First-principles data

optB86b-vdW gives orthorhombic GeH$_{3}$Cl [Cmc2$_{1}$] a computed bandgap energy of 4.47 eV.
DFT (r2SCAN) predicts that ZrPdSb [Pnma] has an E$_{f}$ of -0.80 eV per atom.
As measured, BaAl2O4 (hexagonal, P63) has a formation enthalpy of -2324.2 kJ/mol, or -3.4412 eV/atom (298 K). DFT (r2SCAN) gives ferroelectric BaAl$_{2}$O$_{4}$ an E$_{f}$ of -3.33 eV per atom.
DFT (r2SCAN) predicts that hexagonal Zr$_{4}$GeC$_{3}$ [P6$_{3}$/mmc] has an average interband ε$_{2}$ from 800 to 2500 nm of 23.2, an average 700–1350 nm optical absorption per particle volume for a small spherical nanoparticle in water of 5.5 μm² per μm³ and an average 400–700 nm optical absorption per particle volume for a small spherical nanoparticle in water of 15.9 μm² per μm³.
Measurements on CaIr2P2 (P3221) find a volume of 17.74 Å³/atom (diffraction). r2SCAN+rVV10 gives trigonal CaIr$_{2}$P$_{2}$ [P3$_{2}$21] a volume of 17.7 A^3/atom.
rev-vdW-DF2 gives NaMgSb [P4/nmm] a density of 3.43 g/cm³ and a decomposition energy ΔE$_{d}$ (compound minus competing phases) of -110 meV atom⁻¹.
HSE06+D3 predicts that CdAlSbTe [R3m] (remark: without LO-TO splitting) has a top zone-centre optical mode of 324 cm-1.
G₀W₀@r2SCAN gives orthorhombic ScInS$_{3}$ [Cmc2$_{1}$] (start: r²SCAN, carriers: holes) a G0W0 hole effective mass along the lightest direction of 0.37 mₑ, a G0W0 hole effective mass along the heaviest direction of 1.76 mₑ, an assured DOS mass m$_{d}$* for holes from G₀W₀ of 1.12 mₑ, a G0W0 Fermi surface complexity factor for holes of 1.7 and an assured Fermi surface complexity factor for holes from G0W0 of 1.7.
DFT (r2SCAN) gives rhombohedral Mn$_{2}$FeTaO$_{6}$ [R3] a density of 6.65 g/cm³, a decomposition energy ΔE$_{d}$ (compound minus competing phases) of 29 meV atom⁻¹ and an energy of cohesion of 5.90 eV per atom.
DFT (r2SCAN) predicts that cubic KSmB$_{12}$ [Fm$\bar{3}$m] has a volume of 10.3 A^3/atom.
Boltzmann equation in r2SCAN+U, with Mg's mass set to 58.7 predicts that monoclinic MgNiP$_{4}$O$_{12}$ [C2/c] (temperature: 300, mass of: Mg, mass: 58.7) (remark: without scattering by spins) has a r2SCAN+U Boltzmann-transport lattice thermal conductivity κ$_{lat}$ at 300 K, averaged over x, y and z, with the mass of one element artificially changed of 2.51 W m-1 K-1, a κ$_{L}$ along the highest-κ$_{L}$ direction with one element's mass modified (BTE, r²SCAN+U, 300 K) of 2.69 W m-1 K-1, a κ$_{lat}$ along the lowest-conductivity axis (T = 300 K, BTE, r²SCAN+U, mass of one atomic species changed) of 2.29 W m-1 K-1, a ratio of highest to lowest directional lattice thermal conductivity at 300 K from the Boltzmann transport equation with r2SCAN+U and a modified atomic mass for one element of 1.17, a r2SCAN+U BTE mean phonon thermal conductivity κ$_{ph}$ at 300 K with no isotope disorder and the mass of one element substituted of 2.53 W m-1 K-1 and a r²SCAN+U phonon BTE thermal conductivity in the a direction at 300 K with a modified mass for one atomic species of 2.29 W m-1 K-1.
DFT (r2SCAN) gives cubic Ca$_{6}$BiO$_{8}$ [Fm$\bar{3}$m] a volume of 14.9 A^3/atom.
Experiment gives Cu3AsSe4 (I-42m) a formation enthalpy of -150 kJ/mol (at 298 K, by electromotive force measurements). DFT (r2SCAN) predicts that Cu3AsSe4 [Pmn21] has an E$_{f}$ of -0.19 eV per atom.
HSEsol predicts that tetragonal MgGa$_{2}$SnAs$_{4}$ [I$\bar{4}$2m] (remark: without LO-TO splitting) has a top zone-centre optical mode of 329 cm-1.
DFT (r2SCAN) predicts that ScHf3 [Pm-3m] has a signed spin polarisation of the current (majority +, minority −) of 0.00 %, a minimum plasma frequency over all directions of 4.25 eV, a max. eigenvalue of the ω$_{p}$ tensor of 4.25 eV, a ρ × λ of 9.2 10⁻¹⁶ Ω m², a resistivity–mean free path product along the most favorable axis of 9.2 10⁻¹⁶ Ω m² and a ρλ figure of merit along the least favorable axis of 9.2 10⁻¹⁶ Ω m².
In the lab, HfSiO4 (I41/amd) shows a volume of 10.73 Å³/atom (diffraction). DFT (PBEsol) predicts that hafnon (HfSiO$_{4}$) has a volume of 10.8 A^3/atom.
r2SCAN+U gives Co2Mn3O8 [Pmn21] a lowest zone-center optical phonon frequency of 70 cm-1.
r2SCAN+rVV10 predicts that monoclinic Bi$_{4}$Se$_{5}$S [C2/m] has an E$_{f}$ of -0.35 eV per atom.
Meep, on r2SCAN+U with the gap of HSE06 gives tetragonal double perovskite Sr$_{2}$GaSbO$_{6}$ a wire-grid polarizer extinction ratio at 193 nm of 7.0 dB and a TM transmittance of the wire-grid polarizer at 193 nm of 65 %.
G0W0 with spin-orbit coupling gives rhombohedral Sr$_{3}$Sc$_{4}$O$_{9}$ [R3] a computed bandgap energy of 5.62 eV.
r2SCAN+rVV10 predicts that orthorhombic BaPd$_{2}$Bi [Pmmn] has a net spin moment of 0.00 Bohr magnetons per atom.
HSE06+D3 gives rhombohedral CuSiAsTe [R3m] a volume of 22.4 A^3/atom.
DFT (r2SCAN) gives Sc3MgIr2 [P-3m1] a density of 8.47 g/cm³, a decomposition energy ΔE$_{d}$ (compound minus competing phases) of -4 meV atom⁻¹, an energy of cohesion of 5.50 eV per atom and a DOS at the Fermi level of 0.38 per eV per atom.
HSE06, with r2SCAN's spin-orbit correction gives orthorhombic BaLaCuSe$_{3}$ [Pnma] a computed bandgap of the photodiode absorber of 1.88 eV.
r2SCAN's bands fitted to HSE06's (without spin-orbit coupling) predicts that monoclinic Cd$_{2}$ZnTe$_{3}$ [Cc] (temperature: 900, bands: hse06, carriers: holes, doping: 19) has a HSE06 band gap of the band structure used of 1.76 eV.
phonons alone in r2SCAN, at 300 K gives tetragonal CaGaN [P4/nmm] a r2SCAN electron mean free path at 300 K, including any spin-orbit correction of 17.8 nm and an electron-phonon resistivity ρ$_{e}$-ph at T = 300 K of 14.10 μΩ·cm.
DFT (r2SCAN) gives orthorhombic La$_{4}$PdCu$_{3}$ [Pmm2] a volume of 25.3 A^3/atom.
HSE06, on the structure from r2SCAN gives monoclinic ScMoO$_{4}$ [P2/c] an ion-clamped dielectric constant of 5.37.
DFT (r2SCAN) gives a (1 0 $\bar{5}$) slab of monoclinic K$_{4}$LiNb$_{5}$O$_{15}$ [Pm] (remark: may be polar) a γ$_{surf}$ of 0.65 J m⁻².
hybrid DFT (HSE06) predicts that Cd2OS [Pna21] has a computed minimum direct energy gap of 1.63 eV, a density of 5.58 g/cm³ and a decomposition energy ΔE$_{d}$ (compound minus competing phases) of 28 meV atom⁻¹.
DFT (r2SCAN) gives hexagonal ScNi$_{6}$Ge$_{6}$ [P6/mmm] a bulk modulus K of 158 GPa.
DFT (r2SCAN) predicts that cubic Ac$_{3}$PbC [Pm$\bar{3}$m] has a bulk modulus K of 53 GPa.